Computed values

At the GFN1-xTB (tight binding) level, Ge₃Si₂C (Imm2) shows a volume per atom of 19.1 Å³ per atom.
At the SevenNet-0 (machine-learned potential) level, BaMnSb₂ (I4/mmm) (pressure: 1 GPa) shows a volume per atom of 30.2 Å³ per atom. In the lab, BaMnSb2 (I4/mmm) at ambient pressure shows a volume of 31.22 Å³/atom (diffraction).
According to PET-OMat-S (machine-learned potential), AlTaO₄ (aluminum tantalate) (C2/c) (remark: doubtful) has a volume per atom of 9.9 Å³ per atom. Experiment gives AlTaO4 (C2/m) a volume of 11.73 Å³/atom (diffraction).
At the DFT (PBE) level, InLu₃O₆ (Pm) shows a volume per atom of 14.3 Å³ per atom.
According to PBE+U, perovskite InCrO₃ has a volume per atom of 11.0 Å³ per atom.
According to DFT-LDA, 6R-calcium digermanide (R3̄m) has a volume per atom of 22.2 Å³ per atom.
According to rev-vdW-DF2, WReS₄ (P2₁/m) (pressure: 1 GPa) has a volume per atom of 17.9 Å³ per atom.
At the DFT (PBEsol) level, Cs₄Au₆S₅ (P31m) (+4.5% biaxial strain parallel to (0001)) shows a volume per atom of 33.6 Å³ per atom. In experiments on unstrained Cs4Au6S5 (P31m), the volume is 32.04 Å³/atom (diffraction).
According to SevenNet-0 (machine-learned potential), LiNbO2S (Cc) (+0.75% biaxial strain in the (001) plane) has a volume per atom of 14.1 Å³ per atom.
According to MACE-MPA-0 (machine-learned potential), MgZn2O3 (C2/m) (C2/m order with 44% unlike pairs) has a volume per atom of 10.0 Å³ per atom.
At the r2SCAN+rVV10 level, TaP (tantalum phosphide) (P6₃/mmc) (pressure: 7.5 GPa) shows a volume per atom of 15.1 Å³ per atom.
According to DFT (PBE), YSc₂N₃ (P3̄m1) has a volume per atom of 12.5 Å³ per atom.
At the r2SCAN meta-GGA level, TiNbO₄ (Cmmm) shows a volume per atom of 11.1 Å³ per atom.
At the rev-vdW-DF2 level, WMoS₃Se (P3m1) (+1.6% biaxial strain parallel to (0001)) shows a volume per atom of 19.1 Å³ per atom.
According to DFT-LDA, fluorite-type tin dioxide (Fm3̄m) has a volume per atom of 10.7 Å³ per atom. As measured, SnO2 (P42/mnm) has a volume of 11.92 Å³/atom (diffraction).
At the r2SCAN meta-GGA level, VTa₂NbC₄ (Pmm2) (uniaxial [100] strain of -2.25%) shows a volume per atom of 10.6 Å³ per atom.